## ordered Ta0.5Nb0.5C [R-3m]
r²SCAN results
theoretical band gap: 0.00 eV

## InScSe2 [P63/mmc], start: HSE06
GW (G₀W₀@HSE06) results
theoretical band gap: 0.90 eV

## Cd7InP16 [P1], no spin
r2SCANh results
theoretical band gap: 1.06 eV

## DyP2Se6Tl [P21]
HSE results
remark: 4f levels left out
theoretical band gap: 2.06 eV
experiment: band gap 2.03 eV (powder, diffuse reflectance)

## HfPtS4 [P-3m1]
r2SCAN+rVV10 results
theoretical band gap: 0.94 eV

## cubic Ca2Si
HSE results
theoretical band gap: 1.02 eV
experiment: Ca2Si (Pnma): band gap 0.9 eV (298 K)

## ZnHfN2 [P3m1]
HSEsol results
theoretical band gap: 3.32 eV

## KO2 [Immm]
HSE results
theoretical band gap: 1.85 eV

## Cs4Cd6S9 [P1]
G0W0 with spin-orbit coupling results
theoretical band gap: 3.34 eV

## Al2Nb3Si2U2 [Pnma]
r²SCAN results
theoretical band gap: 0.00 eV

## AgCuS4SiZn [I-4]
r2SCAN+rVV10 results
theoretical band gap: 1.55 eV

## rhombohedral BaBiO3 [R-3]
r²SCAN results
theoretical band gap: 0.36 eV

## Ca2Ga3LaO14Si2Zr [C2]
HSE results
theoretical band gap: 5.91 eV

## BiLi3O8Sn2 [P43212]
HSE results
theoretical band gap: 3.33 eV

## NaSi [P42/nmc]
r2SCAN+rVV10 results
theoretical band gap: 1.22 eV

## ClLiO4 [Pnma]
r²SCAN results
theoretical band gap: 7.00 eV